Crystal  Symmetry  Case  experiment  Theory  Remark  Result
GaAuHf  F-43m  -  -  PBEsol  -  elastic constant C44 73.67 GPa; Poisson's ratio (Hill average) 0.321; longitudinal speed of sound in a polycrystal 4.123 km/s; transverse speed of sound in a polycrystal 2.117 km/s; elastic Debye temperature 261.4 K
HfTi2In  P4/mmm  -  -  LDA  -  volume 17.9 Å³ per atom
CuSiO3  Pmma  +3% uniaxial strain along [010]  -  PET-OMat-S+D3(BJ) (machine-learned potential)  not the ground state  lowest optical phonon at the zone centre (negative if imaginary) 71.09 cm⁻¹
Al4GaSb2N3  C2  -  -  PET-OMAD-S (machine-learned potential)  -  volume 16.2 Å³ per atom
InZnTiNb  P4mm  -  -  PBEsol  -  density of states within about 0.2 eV of the Fermi level 0.660 states/eV per atom; mean Fermi velocity 3.343 10⁵ m/s; shear modulus (Hill average) 64.42 GPa; Young's modulus (Hill average) 166.3 GPa; elastic constant C11 228.2 GPa; elastic constant C12 82.42 GPa
GaCl  C2/m  +3.6% shear strain between [100] and [010]  -  r²SCAN+D3(BJ)  -  calculated smallest direct gap 0.910 eV
Ag4TiMg  Cmmm  -  -  GAM  -  density of states within about 0.4 eV of the Fermi level 0.660 states/eV per atom
InKSTe  Cc  fixed AgInSTe cell  -  HSE06  -  calculated smallest direct gap 2.189 eV
antimony pentoxide (Sb2O5)  Fdd2  biaxially strained by -2% in the (001) plane  Sb2O5 (phase not stated): band gap 3.0 eV (anodic passive film on the metal)  LDA  -  calculated band gap 1.30 eV
tetragonal germanium disulfide  I-42d  -  GeS2 (amorphous): optical gap 3.2 eV (298 K, approximate)  DD-RSH-CAM  -  calculated band gap 4.05 eV
CdZnMg2Se4  Cm  -  -  PET-OMat-S (machine-learned potential)  -  transverse speed of sound in a polycrystal 2.082 km/s; elastic Debye temperature 232.2 K
cesium hexabromoniobate(V) (CsNbBr6)  R-3m  -  -  r2SCAN  -  mean electron mass 0.92 electron masses
Al2In2SbAs3  Cm  -  -  r2SCAN  -  hole mass (harmonic mean over directions) 0.153 m_e
Rh2ZrHf3  P4/mmm  -  -  rev-vdW-DF2  -  calculated band gap 0.00 eV
potassium tantalate (KTaO3)  Pm-3m  +1% axial strain in the [111] direction  unstrained KTaO3 (Pm-3m): smallest direct gap 4.15 eV (295 K, spectroscopic ellipsometry)  HSE06  -  calculated smallest direct gap 4.115 eV; energy relative to the unstrained cell 1.001 meV/atom; uniaxial stress, positive in tension 2.796 GPa
Sc3HfCu2  P4/mmm  -  -  optPBE-vdW  -  volume 19.2 Å³ per atom
PbScO2Cl  I4mm  -  -  SevenNet-l3i5 (machine-learned potential)  -  lowest optical phonon at the zone centre (negative if imaginary) -74.05 cm⁻¹
Hg2BeTe3  Cmc21  -  -  r2SCAN  -  mean electron mass 0.07 electron masses
VRb2I3F  Immm  -  -  r2SCAN  -  largest spin moment on one atom 2.436 μB
gadolinium pyrosilicate (Gd2Si2O7)  C2/m  biaxially strained by -0.75% in the (100) plane  -  HSE06  -  largest spin moment on one atom 6.931 μB; energy relative to the unstrained cell 0.894 meV/atom; mean in-plane stress, positive in tension -1.416 GPa
NiGaLa2B2N2  P-4m2  -  -  r2SCAN  -  density of states within about 0.2 eV of the Fermi level 0.311 states/eV per atom
Zn2Hg2CdSe5  R3m  -  -  PET-OMAD-S (machine-learned potential)  without LO-TO splitting  top optical phonon 222 cm⁻¹
delafossite CuYO2  R-3m  biaxially strained by +1.6% in the (0001) plane  -  PET-OMAD-S+D3(BJ) (machine-learned potential)  -  volume 15.1 Å³ per atom
Li2SiSe3  Cc  -  -  r2SCAN  -  density 3.367 g/cm³; mean distance to the nearest neighbour 2.339 Å; lattice constant a 6.829 Å; lattice constant b 12.54 Å; lattice constant c 6.605 Å; β of the conventional cell 103.4 °
Bi2K5Cs  P3m1  -  -  HSE06  -  calculated band gap 0.41 eV
Cu3NbSe3Te  R3m  -  -  r²SCAN+D3(BJ)-ATM  -  calculated band gap 1.33 eV
TiSiC2  P3m1  under an applied pressure of 3 GPa  -  WC  -  volume 11.4 Å³ per atom
Ga2InCd3P3Se3  Cm  -  -  HSE06  -  mean distance from In to its 4 nearest neighbours 2.593 Å; mean distance from Ga to its 4 nearest neighbours 2.426 Å
copper germanium telluride (Cu2GeTe3)  Imm2  -1.5% axial strain in the [001] direction  -  r2SCAN  -  lowest optical phonon at the zone centre (negative if imaginary) 48.48 cm⁻¹
InAl2N3  P3m1  +1% uniaxial strain along [0001]  -  PET-OMat-S (machine-learned potential)  -  mean lattice thermal conductivity at 300 K 69.62 W/(m K); lattice thermal conductivity across the c axis at 300 K 83.99 W/(m K); lattice thermal conductivity along the c axis at 300 K 40.88 W/(m K); mean lattice thermal conductivity at 300 K with a single isotope of each element 70.06 W/(m K)
Ag7Co  I4/mmm  -  -  MACE-MPA-0 (machine-learned potential)  not the ground state  shear modulus (Hill average) 28.98 GPa; Young's modulus (Hill average) 78.43 GPa; elastic constant C11 109.7 GPa; elastic constant C12 81.29 GPa; elastic constant C13 77.92 GPa; elastic constant C33 107.2 GPa
RuTa3N4  P-3m1  -  -  PBEsol  -  resistivity at 300 K 67.8 μΩ cm